DFT results

Calculations on Ce1 Cs1 Te2 (No. 166) with r²SCAN+rVV10 yield a cell volume per atom of 42.1 Å³/atom.
Calculations on Ce2Sc3Si4 (Pnma) with DFT-r2SCAN yield a cell volume per atom of 21.4 Å³/atom.
With r²SCAN+rVV10, we obtain for Al1 Ca2 Cl1 O3 (No. 129) a cell volume per atom of 13.4 Å³/atom.
With DFT-r2SCAN, we obtain for Ag1 Zr2 (No. 63) a cell volume per atom of 21.0 Å³/atom. Experiment gives Ag1 Zr2 (I4/mmm) a volume of 21.08 Å³/atom (diffraction).
With r²SCAN+U+rVV10, we obtain for Cs1 Ge1 I8 Mn2 (No. 12) a cell volume per atom of 41.0 Å³/atom.
With r²SCAN+rVV10, we obtain for C8H9N3O2S2 (No. 2) a cell volume per atom of 9.9 Å³/atom. Experiment gives it a volume of 10.53 Å³/atom (293 K, diffraction).
With r²SCAN+U+rVV10, we obtain for Br1 Cl1 Cr1 (No. 8) a cell volume per atom of 24.7 Å³/atom.
With DFT-r2SCAN, we obtain for Au6 Mg1 Pd5 (No. 71) a cell volume per atom of 16.3 Å³/atom.
With DFT-r2SCAN, we obtain for Pd3 Pt3 Rh2 (No. 47) a cell volume per atom of 14.8 Å³/atom.
Calculations on ordered PtTe1.5S0.5 (No. 12) with r²SCAN+rVV10 yield a cell volume per atom of 26.1 Å³/atom.
Calculations on UNb3O10 (Fddd) with r²SCAN+U yield a cell volume per atom of 13.6 Å³/atom. In the lab, it shows a volume of 13.44 Å³/atom (diffraction).
With DFT-r2SCAN, we obtain for Ca8Pt2Ga (C2/m) a cell volume per atom of 30.1 Å³/atom.
Calculations on Au1 Ni3 Zn2 (No. 123) with DFT-r2SCAN yield a cell volume per atom of 12.3 Å³/atom.
With DFT-r2SCAN, we obtain for Al2 Cu1 La1 (No. 63) a cell volume per atom of 21.0 Å³/atom.
With r²SCAN+rVV10, we obtain for Ba1 Fe2 Se3 (No. 6) a cell volume per atom of 24.7 Å³/atom. When Ba1 Fe2 Se3 (Pnma) is measured, the volume is 24.50 Å³/atom (5 K, diffraction).
Calculations on Au1 Bi2 Pd4 (No. 12) with DFT-r2SCAN yield a cell volume per atom of 18.9 Å³/atom.
With DFT-r2SCAN, we obtain for Cu2 Y3 Zn7 (No. 166) a cell volume per atom of 17.3 Å³/atom.
Calculations on Au1 Fr4 I3 (No. 65) with r²SCAN+rVV10 yield a cell volume per atom of 56.8 Å³/atom.
With DFT-r2SCAN, we obtain for Ag1 Co2 La5 (No. 140) a cell volume per atom of 27.5 Å³/atom.
Calculations on ordered TlAgSe1.5S0.5 (No. 5) with r²SCAN+rVV10 yield a cell volume per atom of 27.6 Å³/atom.
With DFT-r2SCAN, we obtain for Cu1 Ir2 (No. 164) a cell volume per atom of 13.5 Å³/atom.
With DFT-r2SCAN, we obtain for In3 Mg2 Mn1 S8 (No. 12) a cell volume per atom of 21.8 Å³/atom.
With DFT-r2SCAN, we obtain for LiBeSb (P63mc) a cell volume per atom of 16.9 Å³/atom. Experimentally, it has a volume of 16.78 Å³/atom (diffraction).
Calculations on Ba2LaPt (P4/nmm) with DFT-r2SCAN yield a cell volume per atom of 46.0 Å³/atom.